Benchmark for Na5FeO4 (Pbca)

Volume
- experiment: 13.95 Å³/atom (diffraction)
- calculated, r²SCAN+U: 13.73 Å³/atom